Simulation summary

We ran DFT (r2SCAN) on GaAl3N2P2 (space group P3m1) (+4.5% biaxial strain in the (0001) plane, other dimensions held) (remark: without LO-TO splitting) and found that its ω_max(Γ) is 679 1/cm. When Fr2CuAgO4 (space group Amm2) (+3% uniaxial strain along [100]) is calculated with hybrid DFT (HSE06) (remark: without LO-TO splitting), the ω_max(Γ) is 634 1/cm. When Zr2PdBi3 (space group P-4m2) (on the lattice of Zr2PdSb3) is calculated with DFT (PBEsol) (remark: without LO-TO splitting), the ω_max(Γ) is 198 1/cm. When CdI2-type SiS2 (space group No. 164) (uniaxially strained by +0.75% along [11-20]) is calculated with r²SCAN+D3(BJ) (remark: without LO-TO splitting), the ω_max(Γ) is 575 1/cm. Experimentally, unstrained SiS2 (bulk chain structure of edge-sharing tetrahedra, Ibam) has a highest zone-centre phonon of 630 cm⁻¹ (Raman). We ran MACE-MPA-0 (machine-learned potential) on LuTiAl6 (space group P4/mmm) (remark: without LO-TO splitting) and found that its ω_max(Γ) is 306 1/cm. We ran DFT (r2SCAN) on TaNO (space group I41md) (-4.5% biaxial strain in the (001) plane, other dimensions held) (remark: without LO-TO splitting) and found that its ω_max(Γ) is 880 1/cm. Experiment gives unstrained TaNO (P21/c) a highest zone-centre phonon of 835 cm⁻¹ (powder, Raman at ambient conditions). When C2F6O3 (space group No. 2) (at p = 6 GPa) is calculated with PET-OMat-S+D3(BJ) (machine-learned potential) (remark: without LO-TO splitting), the ω_max(Γ) is 1257 1/cm. We ran DFT (PBEsol) on full-Heusler LiPd2Si (remark: without LO-TO splitting) and found that its ω_max(Γ) is 443 1/cm. When BaGa2Ge2 (space group No. 139) is calculated with PET-OMat-S (machine-learned potential) (remark: without LO-TO splitting), the ω_max(Γ) is 168 1/cm. When Rb4AuI3 (space group No. 65) (at p = 6 GPa) is calculated with r²SCAN+D4 (remark: without LO-TO splitting), the ω_max(Γ) is 155 1/cm. When BaLuO6I (space group No. 149) (+3% biaxial strain in (0001), no Poisson relaxation) is calculated with hybrid DFT (HSE06) (remark: without LO-TO splitting), the ω_max(Γ) is 691 1/cm. We ran DFT (r2SCAN) on Zr2Te3SeCl4 (space group No. 8) (applied [100]–[010] shear of +4.5%) (remark: without LO-TO splitting) and found that its ω_max(Γ) is 281 1/cm. We ran DFT (PBEsol) on In2Ga3NAs4 (space group No. 160) (+3% biaxial strain in (0001), no Poisson relaxation) (remark: without LO-TO splitting) and found that its ω_max(Γ) is 551 1/cm. When Nb3Zn (space group No. 221) is calculated with DFT (PBEsol) (remark: without LO-TO splitting), the ω_max(Γ) is 244 1/cm. We ran DFT (PBEsol) on Ag2In3 (space group No. 164) (remark: without LO-TO splitting) and found that its ω_max(Γ) is 138 1/cm. We ran MACE-MPA-0+D3(BJ) (machine-learned potential) on Sb3AsS2Se4 (space group No. 8) (remark: without LO-TO splitting) and found that its ω_max(Γ) is 238 1/cm.